Simulation summary

According to HISS, triclinic C<sub>4</sub>H<sub>6</sub>N<sub>4</sub>O<sub>3</sub>S<sub>2</sub> in P-1, No. 2 (external pressure of 1 GPa) (remark: doubtful) has a hole mass (harmonic mean over directions) of 7.063 m_e.
At the GGA-PBEsol level, M'-yttrium tantalate in P2/c, No. 13 shows a shortest distance from Ta to another atom of 1.876 Å.
According to GGA-PBEsol, monoclinic CrF<sub>6</sub>GaIn in C2, No. 5 has a net moment of 0.44 μB per atom.
At the EAM (force field) level, tetragonal CuTiW<sub>2</sub> in P4mm, No. 99 (remark: doubtful: it relaxed to a cell whose proportions differ from the given one's by over 8%) shows a volume of 15.5 Å³ per atom.
At the GGA-PBEsol level, trigonal CdMgS<sub>2</sub> in P-3m1, No. 164 shows an elastic constant C33 of 164.2 GPa, an elastic constant C44 of 17.87 GPa, a Poisson's ratio (Hill average) of 0.341, a longitudinal speed of sound in a polycrystal of 5.133 km/s, a transverse speed of sound in a polycrystal of 2.519 km/s and an elastic Debye temperature of 316.9 K.
At the GGA-PBEsol level, InPd4BiSb2 in Cc shows a volume of 20.4 Å³ per atom.
At the HISS level, orthorhombic Cd<sub>3</sub>Y in Cmcm, No. 63 (external pressure of 2 GPa) shows a calculated band gap of 0.00 eV.
Measurements on C4H6N2S2Sn (Pmmn) at ambient pressure find a volume of 13.92 Å³/atom (174 K, diffraction). According to HSE06+D3, orthorhombic C<sub>4</sub>H<sub>6</sub>N<sub>2</sub>S<sub>2</sub>Sn in Pmmn, No. 59 (external pressure of 4 GPa) has a volume of 11.6 Å³ per atom.
According to r2SCAN+rVV10, trigonal Cl<sub>6</sub>In<sub>2</sub>Zr in P-31m, No. 162 (external pressure of 6 GPa) has a change in volume of -21.51 %.
According to r²SCAN, trigonal CoPt<sub>2</sub>Si<sub>3</sub>Ti<sub>3</sub> in P3m1, No. 156 has a density of states within about 0.2 eV of the Fermi level of 0.526 states/eV per atom.
At the GGA-PBEsol level, tetragonal La<sub>2</sub>N<sub>2</sub>S<sub>2</sub>Ti in I4/mmm, No. 139 shows a volume of 17.0 Å³ per atom.
According to GGA-PBEsol, cubic AlCuPtSc in F-43m, No. 216 has an elastic constant C44 of 56.34 GPa, a Poisson's ratio (Hill average) of 0.376, a longitudinal speed of sound in a polycrystal of 4.684 km/s, a transverse speed of sound in a polycrystal of 2.090 km/s and an elastic Debye temperature of 283.8 K.
At the SevenNet-l3i5 (machine-learned potential) level, rhombohedral BaF<sub>6</sub>V in R-3m, No. 166 shows an elastic constant C44 of 10.57 GPa, a Poisson's ratio (Hill average) of 0.349, a longitudinal speed of sound in a polycrystal of 4.132 km/s, a transverse speed of sound in a polycrystal of 1.989 km/s and an elastic Debye temperature of 270.4 K.
At the GGA-PBEsol level, tetragonal Cs<sub>4</sub>N<sub>8</sub>Nb<sub>3</sub>Ta in P-4, No. 81 shows a hole mass (harmonic mean over directions) of 0.612 m_e.
At the r²SCAN level, rhombohedral Cu<sub>4</sub>MgTi<sub>3</sub> in R-3m, No. 166 shows a density of 6.072 g/cm³, a mean distance to the nearest neighbour of 2.643 Å, a lattice constant a of 4.330 Å, a lattice constant c of 21.33 Å and a mean distance from the Cu site to its 14 nearest neighbours of 2.833 Å.
At the HSEsol level, tetragonal O<sub>7</sub>SiSr<sub>3</sub>Ti in I4mm, No. 107 shows a calculated smallest direct gap of 3.709 eV.
According to BEEF-vdW, MgCdCo2Te4 in I-4m2 has a density of states within about 0.2 eV of the Fermi level of 0.596 states/eV per atom, a spin polarisation near the Fermi level of -12.09 % and a largest spin moment on one atom of 1.169 μB.
According to RPA@r2SCAN, orthorhombic Al<sub>2</sub>SSe<sub>2</sub> in Immm, No. 71 has an energy of formation of -1.04 eV per atom.
According to r2SCAN+rVV10, tetragonal NbSnTi<sub>2</sub> in P4<sub>2</sub>/mmc, No. 131 has a density of states within about 0.4 eV of the Fermi level of 1.110 states/eV per atom, a spin polarisation near the Fermi level of 1.32 % and a largest spin moment on one atom of 0.650 μB.
At the AM05+SOC level, tetragonal CoMoPt<sub>2</sub> in P4/mmm, No. 123 shows a density of states within about 0.2 eV of the Fermi level of 1.361 states/eV per atom, a largest spin moment on one atom of 0.575 μB and a largest orbital moment on one atom, in size of 0.023 μB.
At the HSE level, monoclinic Pt<sub>2</sub>S<sub>3</sub>Se<sub>3</sub>W in Cm, No. 8 shows a calculated band gap of 0.00 eV.
Measurements on ZrS3 (P21/m) at ambient pressure find a band gap of 2.0 eV (roughly, at an unstated temperature). According to DFT-LDA, ZrS3 in Cmcm (at 1.5 GPa) has a calculated band gap of 0.73 eV.
According to HSE, tetragonal BiCu<sub>2</sub>Mg<sub>2</sub>Sb in P-4m2, No. 115 has an energy of formation of -0.28 eV per atom.
At the mTASK level, Bi2RuNiO6 in P4/mmm shows a net moment of 0.38 μB per atom.